First-principles data

We ran PBE+D3(BJ) on CdI2-type SnSe2 (-0.75% [1-100] uniaxial strain) and found that its mean transverse strain ε_trans is 0.246 %.
When HfZrCN [P2/m] (initial space group P2/m, form 1) is calculated with SCAN (remark: doubtful: it includes the strain energy of another functional's geometry), the formation enthalpy is -1.59 eV/atom.
When a free-standing 2D crystal of In2Te3 (in-plane εxx = εyy = +2%) is calculated with PBE+D2 (remark: doubtful), the D(E) averaged from about 0.2 eV below to about 0.2 eV above EF is 0.407 states/eV per atom.
When Hf2Ag [I4/mmm] is calculated with DFT-r2SCAN, the D(E) averaged from about 0.2 eV below to about 0.2 eV above EF is 0.354 states/eV per atom and the average electron speed at the Fermi level is 5.024 10⁵ m/s.
We ran non-SCC DFTB (tight binding) on BN [F-43m] (-1.2% uniaxial strain along [110]) and found that its ΔE vs. the undeformed cell is 1.965 meV per atom and its longitudinal stress in uniaxial tension (+) or compression (−) is -8.433 GPa.
We ran SevenNet-0 (machine-learned potential) on Cr4C3N [Pm-3m] (remark: not the ground state) and found that its formation enthalpy is -0.10 eV/atom.
When NaMnF4 [P21/c] (magnetic ordering: ferromagnetic) is calculated with DFT-PBE, the largest atomic spin magnetic moment is 3.643 μ_B. As measured, NaMnF4 (P21/c) has an ordered moment of 3.52 μB (for Mn, 4 K, neutron powder diffraction).
We ran DFT-PBE on a free-standing 2D crystal of SnTe and found that its CBM depth below vacuum is 3.40 eV.
When Mg5Zn3O8 [R3m] (+1% biaxial strain in the (0001) plane, other dimensions held) is calculated with DFT-PBE, the avg. NN distance rNN is 2.151 Å, the shortest O nearest-neighbour distance is 2.121 Å and the distance from oxygen to the furthest atom in its first coordination sphere is 2.215 Å.
We ran DFT-PBE on VTaO4 [Cmmm] and found that its D(E) averaged from about 0.2 eV below to about 0.2 eV above EF is 0.515 states/eV per atom, its spin polarization ratio near the Fermi energy is 94.56 %, its Hill shear modulus is 93.57 GPa, its modulus of elasticity (Hill average) is 243.3 GPa, its largest atomic spin magnetic moment is 1.755 μ_B and its Poisson's ratio νH in the Hill approximation is 0.300.
We ran DFT-PBEsol on InLiH2F2 [R3m] (at 6 GPa) and found that its ΔV/V0 is -9.397 %.
When In2Ga3BN6 [P3m1] is calculated with PET-OMAD-S (machine-learned potential), the formation enthalpy is -0.23 eV/atom.